First-principles data

r²SCAN run on TlCuCd2As2Se6 (I-42m) finished: volume = 26.8 Å³/atom
HSE06+D3 run on beta-GaS finished: volume = 20.9 Å³/atom; vs lab value: volume = 21.57 Å³/atom (diffraction)
r2SCAN+U run on CaNi3O7 (R-3) finished: volume = 11.2 Å³/atom
r2SCAN+U run on K3CuO2 (P4_12_12) finished: volume = 20.1 Å³/atom
r²SCAN run on Hf2N2Te (P63/mmc), no spin finished: volume = 16.3 Å³/atom
GGA-PBEsol run on Mg6B2N (P-6m2) finished: volume = 15.5 Å³/atom
r²SCAN run on ScS2 (C2/m) finished: volume = 21.3 Å³/atom
vdW-DF3-opt2 run on CsCaInS3 (Cmcm) finished: volume = 29.1 Å³/atom
r2SCAN+rVV10 run on NbNiTe5 (Cmcm) finished: volume = 26.6 Å³/atom
r²SCAN run on CaMgZn4Al4Ge4 (P-3m1) finished: volume = 19.7 Å³/atom
r²SCAN run on Ti4N3 (Cmmm) finished: volume = 10.7 Å³/atom
r²SCAN run on half-Heusler ErNiSb (F-43m) finished: volume = 20.5 Å³/atom; vs lab value: volume = 20.55 Å³/atom (diffraction)